Simulation summary

Within r2SCAN, L10 FePt (P4/mmm) is found to have a N(E) within ~0.2 eV of EF of 0.614 states/eV per atom, a Fermi-surface average of vF of 5.367 10⁵ m/s, a spin polarisation near the Fermi level of -55.03 % and a maximum atom-resolved spin moment of 3.281 μ_B. In the lab, FePt (P4/mmm) shows an ordered moment of 2.8 μB (for Fe, by neutron diffraction, on a bulk sample). LuAlSi (Cmcm, orthorhombic) was studied in r2SCAN, where its N(E) within ~0.2 eV of EF equals 0.254 states/eV per atom, its ħω_p (directional average) equals 4.498 eV and its orientation-averaged ρλ product equals 18.85 10⁻¹⁶ Ω m². AuInSn2 (P4/mmm) was studied in r2SCAN (remark: doubtful), where its N(E) within ~0.2 eV of EF equals 0.428 states/eV per atom and its Fermi-surface average of vF equals 8.482 10⁵ m/s. LaIr2B2N (I4/mmm) was studied in r2SCAN-L, where its N(E) within ~0.2 eV of EF equals 0.167 states/eV per atom. RbAg5 (P6/mmm) was studied in r2SCAN+SOC (remark: doubtful), where its N(E) within ~0.2 eV of EF equals 0.239 states/eV per atom. Within HSE12, V₈Au (I4/mmm, tetragonal) (+2% biaxial strain parallel to (001), zero out-of-plane strain) is found to have a N(E) within ~0.2 eV of EF of 0.607 states/eV per atom, a strain energy of 15.12 meV/atom and a mean in-plane normal stress in the tension-positive convention of 8.551 GPa. fcc elemental silver was studied in v2-sregTM, where its N(E) within ~0.2 eV of EF equals 0.269 states/eV per atom, its Fermi-surface average of vF equals 14.02 10⁵ m/s, its ħω_p (directional average) equals 9.063 eV and its orientation-averaged ρλ product equals 8.550 10⁻¹⁶ Ω m². In experiments on it, the plasma energy is 8.81 eV. Within MS-B86bl, BaMgZnAl (F4̄3m, cubic) (at a pressure of 1.5 GPa) is found to have a N(E) within ~0.2 eV of EF of 0.457 states/eV per atom and a Fermi-surface average of vF of 6.962 10⁵ m/s. Within LDA, TiPd₃Zn₂ (P4/mmm, tetragonal) is found to have a N(E) within ~0.2 eV of EF of 0.588 states/eV per atom and a maximum atom-resolved spin moment of 0.000 μ_B. Within r2SCAN, NbMo₂C₂N (Amm2, orthorhombic) is found to have a N(E) within ~0.2 eV of EF of 0.177 states/eV per atom, a modulus of rigidity (Hill average) of 236.4 GPa, an isotropic Young's modulus in the Voigt–Reuss–Hill (VRH) scheme of 578.1 GPa, a Poisson's ratio (Voigt–Reuss–Hill average) of 0.223, a vL (polycrystal) of 8.845 km s⁻¹ and a polycrystalline shear wave velocity of 5.282 km s⁻¹. Within r2SCAN, Li₃Cu (Fm3̄m, cubic) is found to have a N(E) within ~0.2 eV of EF of 0.347 states/eV per atom, a Fermi-surface average of vF of 7.772 10⁵ m/s, a ħω_p (directional average) of 6.462 eV and an orientation-averaged ρλ product of 10.18 10⁻¹⁶ Ω m². NbPd2 (Cmcm) (on the lattice of NbNi2) was studied in rSCAN, where its N(E) within ~0.2 eV of EF equals 0.675 states/eV per atom. ordered GaP₀.₅Sb₀.₅ (P3m1, trigonal) (under uniaxial strain of +1% in the [11̄00] direction) was studied in PBEsol, where its N(E) within ~0.2 eV of EF equals 0.054 states/eV per atom, its strain energy equals 0.715 meV/atom and its tension-positive uniaxial stress equals 0.941 GPa. Within r2SCAN, TiTaNb₂ (F4̄3m, cubic) is found to have a N(E) within ~0.2 eV of EF of 1.729 states/eV per atom, a Fermi-surface average of vF of 4.210 10⁵ m/s, a ħω_p (directional average) of 7.557 eV and an orientation-averaged ρλ product of 4.297 10⁻¹⁶ Ω m². Within WC, AuSn (P-6m2) is found to have a N(E) within ~0.2 eV of EF of 0.432 states/eV per atom and a Fermi-surface average of vF of 10.65 10⁵ m/s. Within OFR2, niobium gallium carbide MAX phase is found to have a N(E) within ~0.2 eV of EF of 0.438 states/eV per atom. ordered Sn₀.₅Ge₀.₅Se₂ (Cmmm, orthorhombic) was studied in r2SCAN, where its N(E) within ~0.2 eV of EF equals 0.266 states/eV per atom. Within HISS+SOC, HfRu₃B (Pm3̄m, cubic) is found to have a N(E) within ~0.2 eV of EF of 0.221 states/eV per atom. Mn₂Fe₂PdCo (P2/m, monoclinic) was studied in vdW-DF-cx, where its N(E) within ~0.2 eV of EF equals 1.151 states/eV per atom, its spin polarisation near the Fermi level equals -16.00 % and its maximum atom-resolved spin moment equals 3.154 μ_B. Within MS0, Ti₄C₃N (P4/mmm, tetragonal) is found to have a N(E) within ~0.2 eV of EF of 0.213 states/eV per atom. Nb₄Ti₃Mo₂ (P3̄m1, trigonal) (keeping the Nb₄W₃Mo₂ lattice) was studied in r2SCAN, where its N(E) within ~0.2 eV of EF equals 1.345 states/eV per atom. Within vdW-DF3-opt1, RuPt (R-3m) is found to have a N(E) within ~0.2 eV of EF of 0.972 states/eV per atom and a Fermi-surface average of vF of 5.284 10⁵ m/s. Within vdW-DF-C09, Ta₂Ni₃Ir (R3̄m, rhombohedral) (remark: doubtful: the average over energy may be far from the value at the Fermi level itself, and can even change the other way) is found to have a N(E) within ~0.2 eV of EF of 1.066 states/eV per atom. CGe₂Si₂ (Imm2, orthorhombic) was studied in HSE06, where its N(E) within ~0.2 eV of EF equals 0.017 states/eV per atom.